[DFT (r2SCAN)] monoclinic CuIr15O36 in No. 10: formation energy = -0.78 eV per atom
[DFT (r2SCAN)] tetragonal NbRe4Ta3W2(101) in No. 139: surface energy = 3.50 J/m²
[DFT (r2SCAN)] monoclinic BaB2C5H2 in No. 12: calculated band gap = 0.00 eV
[DFT (r2SCAN)] Hf6Os7Ga16 in Fm-3m: net magnetic moment = 0.00 μB per atom
[DFT (r2SCAN)] Ni4CoTe8 in P-3m1, (01-11) surface, no spin: surface energy = 0.39 J/m²
[hybrid DFT (HSE06)] triclinic Cu2O7Ti3 in No. 2: calculated least direct gap = 2.44 eV
[HSEsol] orthorhombic CN4Si2 in No. 41: calculated band gap = 5.70 eV
[r2SCAN+U+rVV10] monoclinic HO3P in No. 4: density = 2.48 g/cm³, energy above competing phases = 12 meV/atom [experiment: HO3P (phase not stated): density 2.17 g/cm³]
[DD-r2SCANH with spin-orbit coupling] monoclinic Cu3OPSe3 in No. 8: excess of the least direct gap over the band gap by DD-r2SCANH = 0.22 eV
[DFT (r2SCAN)] orthorhombic N13Ti11(100) in No. 69: work function = 3.41 eV
[DFT (r2SCAN)] Mg3Ni5Pt in P6322, (10-11) surface: surface energy = 1.77 J/m²
[DFT (r2SCAN)] CuInSi4P4 in P1: density = 3.51 g/cm³, energy above competing phases = 28 meV/atom, cohesive energy = 4.07 eV/atom
[DFT (r2SCAN)] tetragonal HfNi3 in No. 139: root-mean-square Fermi velocity = 3.98 10⁵ m/s, plasma frequency along a = 3.81 eV, plasma frequency along b = 3.81 eV, plasma frequency along c = 1.45 eV
[r2SCAN+rVV10] orthorhombic Bi3S6Sb in No. 26: formation energy = -0.41 eV per atom
[r2SCAN (on a learned potential's structures, which DFT didn't relax again where its forces were small, with any size correction from that potential's own relaxations)] tetragonal C5NbTa4 in No. 87, ion: H, by: interstitial, directions: 1: migration barrier for interstitial H along the easiest path = 0.48 eV
[hybrid DFT (HSE06)] AgCd2GaS4 in Pmn21: calculated band gap = 2.23 eV [experiment: band gap 2.28 eV (single crystal, 297 K, optical absorption edge)]